DFT results

1. FeCo₄ in R3̄m, #166: r2SCAN meta-GGA V/N 11.0 Å³/atom
2. sodium oxide in P3̄m1, #164: RPA@r2SCAN relative energy E_rel (reference: R3̄m structure) 74.53 meV per atom
3. Sc₂AsBi in P4/mmm, #123: MACE-MPA-0 (machine-learned potential) bulk modulus 70 GPa
4. CuHSe in Ama2, #40: r2SCAN meta-GGA V/N 15.3 Å³/atom
5. CrBO4 in I-4: r2SCAN+rVV10 maximum spin magnetic moment on a single atom 1.054 μ_B
6. C₅FeSe₅ in C2/c, #15, (100) in-plane biaxial strain of +2%: r2SCAN meta-GGA electron band mass 2.70 m_0
7. plutonium(III) oxysulfide in P3̄m1, #164, under uniaxial strain of +2.4% in the [0001] direction: DFT (PBEsol) unit-cell parameter a 3.787 Å, unit cell dimension c 6.699 Å, density ρ 11.02 g cm⁻³, nearest-neighbor distance averaged over all atoms 2.398 Å, shortest S–neighbor distance in the first coordination shell 2.859 Å, longest S–X distance (X = first-shell neighbor) 2.859 Å [measured: Pu2O2S (A-type rare earth oxide, P-3m1): a = 3.927, c = 6.768 Å; unstrained Pu2O2S (P-3m1): density = 9.95 g/cm³ (X-ray)]
8. MgHfSi2O7 in C2: sX-LDA calculated lowest direct bandgap 6.384 eV, median optical transition energy 12.89 eV
9. CaKClBr₂ in Cmcm, #63: r2SCAN meta-GGA electron band mass 0.77 m_0
10. thortveitite-type indium disilicate, under uniaxial strain of -1% in the [001] direction: HSE06@PBE calculated lowest direct bandgap 4.694 eV
11. orthorhombic AgCNS in Pnnm, +1% uniaxial strain along [001]: GW (G0W0@r2SCAN) calculated lowest direct bandgap 3.892 eV
12. fcc argon in Fm3̄m, #225: r2SCAN+D3(BJ) electron band mass 0.57 m_0 [measured: electron mass = 0.45 m_e (solid, from Wannier series of methyl iodide impurity, impurity absorption spectra)]
13. NiFe₂Hf₃ in I4/mmm, #139, ordered I4/mmm structure with 67% unlike-atom pairs: HSE06 hybrid DFT calculated band-gap energy 0.00 eV
14. In₃BP₂Sb₂ in Cm, #8: M06-SX calculated band-gap energy 0.00 eV
15. Bi₂PtCs₂ in Cmcm, #63, using the Cs₂PtSb₂ cell parameters: r2SCAN meta-GGA bulk modulus 18 GPa
16. CuPdNi₂Mn₂ in I4/mmm, #139, ordered I4/mmm structure with 67% unlike-atom pairs: DFT (PBEsol) V/N 12.3 Å³/atom
17. iron(II) bromide in C2/m, #12: r2SCAN+rVV10 (remark: not the ground state) net spin moment 0.00 μB per atom [measured: FeBr2 (P-3m1): saturation moment per atom = 1.416 μB (in a saturating field, 4.2 K, magnetization above the metamagnetic transition at 3.15 T)]
18. orthorhombic inverse perovskite Sr₃SiO, sheared by +6.75% between the [010] and [001] axes: DFT-LDA calculated lowest direct bandgap 0.230 eV [measured: Sr3SiO (Pnma): optical gap = 0.84 eV (from a Tauc plot for a direct gap, at room temperature, by diffuse reflectance, on a pressed powder)]
19. L10 IrTi, under uniaxial strain of -0.8% in the [110] direction: HSEsol calculated band-gap energy 0.00 eV [measured: unstrained IrTi (phase not stated): band gap = 0 eV (a metal, no gap)]
20. Bi₂Sb₂Se₃Te₃ in R3m, #160, ordered R3m structure with 20% unlike-atom pairs: PET-OMat-S (machine-learned potential) (remark: doubtful: it includes the strain energy of another functional's geometry) ΔE relative to the R3̄m ordered structure (0% unlike pairs) 3.948 meV per atom
21. BaKP in F4̄3m, #216: DFT-LDA (remark: without LO-TO splitting) ω_max(Γ) 198 1/cm
22. GaAl in R3̄m, #166: AM05 calculated band-gap energy 0.00 eV
23. NiPtBa₂Se₆ in Fm3̄m, #225: PBEsol+DMFT maximum PM-phase persistent d-shell moment 0.118 μ_B, largest instantaneous d-shell magnetic moment 1.010 μ_B, mass enhancement m*/m 1.060
24. PdAu2F5 in C2/m, +2% uniaxial strain along [100]: OFR2 (remark: doubtful) electronic DOS in a window of about ±0.2 eV centered on the Fermi energy 0.347 states/eV per atom
25. CoNi3Al4 in Pmmm, +2% biaxial strain in the (100) plane: r2SCAN meta-GGA (remark: doubtful) energy relative to the unstrained structure 6.912 meV per atom
26. D03 GaMn₃ in Fm3̄m, #225, at 4 GPa: PET-OMat-S (machine-learned potential) V/N 11.7 Å³/atom
27. CaSeO3 in P21/c, +0.75% biaxial strain in the (010) plane: MACE-MPA-0 (machine-learned potential) energy relative to the unstrained structure 0.471 meV per atom, average in-plane normal stress (+ tensile, − compressive) 0.656 GPa
28. C₁₈H₈N₄O₂ in P2₁/c, #14: r2SCAN+D3(BJ) lowest optical phonon frequency at Γ (imaginary shown as negative) 28.04 1/cm
29. AlGa₅B₂N₈ in P3m1, #156, at 3 GPa: HSE06 hybrid DFT calculated lowest direct bandgap 4.070 eV, hole effective mass mh* harmonically averaged over directions 0.663 m_0
30. SnLi₂Te₃ in Imm2, #44: vdW-DF-C09 electron band mass 0.25 m_0
31. Cu₃AsS₃Se in Amm2, #38: vdW-DF2 (remark: doubtful: it includes the strain energy of another functional's geometry) E − E(Cm ordering) 1.179 meV per atom
32. CoNi₃Hf₄ in Pmmm, #47: r2SCAN meta-GGA (remark: doubtful: it includes the strain energy of another functional's geometry) formation energy per atom -0.38 eV per atom